[DFT (PBEsol)] In2AlAs2Sb (P3m1), at a pressure of 2 GPa: V/N = 27.5 Å³/atom
[DFT (r2SCAN)] cubic Laves phase CaPd2, at a pressure of 4 GPa: lowest Γ-point phonon frequency excluding acoustic modes (imaginary reported as negative) = 67.50 cm-1
[PBE+D3(BJ)] InSbTe4 (Cmmm) (remark: doubtful: it includes the strain energy of another functional's geometry): formation energy per atom = 0.18 eV atom⁻¹
[hybrid DFT (HSE06)] InGaO3 (C2/m): theoretical direct band gap = 3.112 eV; vs experiment: band gap = 3.3 eV (β-Ga2O3 type, approximate)
[DFT (PBEsol)] LuScO3 (R3m), -1.5% uniaxial strain along [0001]: energy relative to the unstrained structure = 1.605 meV per atom, uniaxial stress (tension positive) = -2.508 GPa
[PBE0@PBE] Cd6TeS2Se3 (C2): theoretical energy gap = 2.13 eV
[HSE06@PBE] MgZnO2 (R3m), +1.6% biaxial strain in the (0001) plane, other dimensions held: theoretical direct band gap = 3.360 eV; vs experiment: MgZnO2 (alloy, P63mc): band gap = 4.5 eV (film)
[DFT (r2SCAN)] YAlGa2N4 (I-4), +1.6% uniaxial strain along [001]: unit-cell parameter a = 4.663 Å, unit-cell parameter c = 9.318 Å, ρ = 5.104 g/cm3, mean nearest-neighbour distance = 1.971 Å, minimum first-shell distance around N = 1.917 Å, longest N bond length in the first coordination shell = 2.217 Å
[rev-vdW-DF2] SrCu2Sb2 (P4/nmm), +1% biaxial strain in the (001) plane: DOS within ~0.2 eV of EF = 0.330 states/eV per atom, energy relative to the unstrained structure = 1.327 meV per atom, half-trace of the in-plane stress tensor (compression negative) = 0.813 GPa
[DFT (r2SCAN)] SnSe2, nanosheet, biaxial strain ε∥ = +3%: energy relative to the unstrained structure = 18.57 meV per atom, average in-plane stress (tensile positive) = 2.204 N/m
[DFT (PBEsol)] Sn3SeTe2 (P-3m1), biaxial ε∥ = -0.75%, (0001) plane: strain perpendicular to the (0001) plane = 0.784 %
[PBE+D3(BJ)] NbWS4 (Cm): formation energy per atom = -1.07 eV atom⁻¹
[MACE-MPA-0 (machine-learned potential)] PrAu2Cd (Fm-3m), +2.25% biaxial strain parallel to (001), zero out-of-plane strain (remark: not the ground state): energy relative to the unstrained structure = 9.954 meV per atom, half-trace of the in-plane stress tensor (compression negative) = 2.907 GPa
[DFT (PBEsol)] sphalerite ZnTe (remark: doubtful): direction-averaged optical dielectric constant = 9.154, directionally averaged long-wavelength refractive index = 3.026; vs experiment: electronic permittivity = 7.28, refractive index = 3.1 (single crystal, at 590 nm)
[DFT (PBE)] Fe6PtPd5 (P4/mmm), uniaxial strain ε = -1.6% along [100]: unit-cell parameter c = 22.82 Å, ρ = 10.70 g/cm3, mean nearest-neighbour distance = 2.665 Å, minimum first-shell distance around Pt = 2.665 Å, longest Pt bond length in the first coordination shell = 2.709 Å, ⟨ε⊥⟩ = 0.395 %
[SevenNet-0 (machine-learned potential)] Sc2CO (P-6m2) (remark: without LO-TO splitting): maximum zone-center phonon frequency (no LO-TO splitting) = 510 cm-1
[DFT (PBEsol)] LaPtSb (F-43m) (remark: doubtful: the gap is so narrow that the bands may be inverted): orientationally averaged effective hole mass (harmonic average) = 0.071 mₑ
[PET-MAD-S 1.6 (machine-learned potential)] HfGeSi (Fdd2): bulk modulus = 117 GPa
[SevenNet-0 (machine-learned potential)] Sr2HfRuO6 (P4/mmm): single-crystal elastic constant C44 = 59.56 GPa, ν (Hill average) = 0.300, longitudinal sound velocity vl (polycrystalline) = 6.077 km s⁻¹, transverse acoustic velocity vT in polycrystalline form = 3.249 km s⁻¹, Debye characteristic temperature from elastic data = 454.2 K
[hybrid DFT (HSE06)] ScAlO3 (R3c): theoretical direct band gap = 6.749 eV
[DFT (r2SCAN)] FeO (Fm-3m): DOS within ~0.2 eV of EF = 0.543 states/eV per atom, mean Fermi speed = 3.631 10⁵ m/s, spin polarisation of the electronic states near the Fermi level = -100 %, highest spin moment of any atom = 3.665 Bohr magnetons; vs experiment: ordered moment = 4.03 μB (for Fe, for the composition Fe₀.₉₉O, at 8 K, by neutron diffraction, on a powder)
[Stillinger-Weber (force field)] ordered HgSe0.25Te0.75 (P-43m), [111] axis strained by -3.6%, remaining dimensions unchanged (remark: without LO-TO splitting): maximum zone-center phonon frequency (no LO-TO splitting) = 205 cm-1
[MACE-MPA-0 (machine-learned potential)] Sr2LuNbO6 (Amm2) (remark: without LO-TO splitting): maximum zone-center phonon frequency (no LO-TO splitting) = 776 cm-1
[MACE-MPA-0 (machine-learned potential)] Pb2ZrTaO6 (P4/mmm), at a pressure of 4 GPa: V/N = 13.9 Å³/atom
[DFT (r2SCAN)] In6Se7 (P2_1/m), uniaxial strain ε = +1.6% along [010]: unit-cell parameter a = 9.495 Å, lattice parameter b = 4.161 Å, unit-cell parameter c = 17.80 Å, ρ = 5.971 g/cm3, mean nearest-neighbour distance = 2.725 Å, minimum first-shell distance around Se = 2.645 Å; vs experiment: In6Se7 (P21/m): a = 9.433 Å (on the paper's own axes)
[r2SCAN+rVV10] Sr2LaTaO6 (P4/mmm): theoretical energy gap = 0.00 eV
[vdW-DF-C09] 2H-SiC (P6_3mc), initialized in the wurtzite phase (remark: doubtful: it includes the strain energy of another functional's geometry): formation energy per atom = -0.25 eV atom⁻¹; vs experiment: SiC (β, cubic, F-43m): formation enthalpy = -65.3 kJ/mol, or -0.338 eV/atom (298 K)
[DFT (r2SCAN)] YCo2Pb2 (I4/mmm): theoretical energy gap = 0.00 eV
[Stillinger-Weber (force field)] Cd3SeTe2 (P3m1): V/N = 31.8 Å³/atom
[DFT (PBEsol)] MgMnTe2 (P3m1) (remark: not the ground state): bulk modulus = 41 GPa
[SevenNet-l3i5 (machine-learned potential)] Rb3CsCl3I (Pm-3m), uniaxial strain ε = -2% along [110]: energy relative to the unstrained structure = 0.200 meV per atom, uniaxial stress (tension positive) = -0.075 GPa
[DFT (PBEsol)] Ba2In2O5 (Ima2), -2.25% uniaxial strain along [100]: unit-cell parameter a = 16.24 Å, lattice parameter b = 6.202 Å, unit-cell parameter c = 6.001 Å, ρ = 6.423 g/cm3, mean nearest-neighbour distance = 2.209 Å, minimum first-shell distance around O = 2.030 Å; vs experiment: Ba2In2O5 (Ima2): a = 16.754, b = 6.105, c = 5.973 Å (diffraction, on the paper's own axes)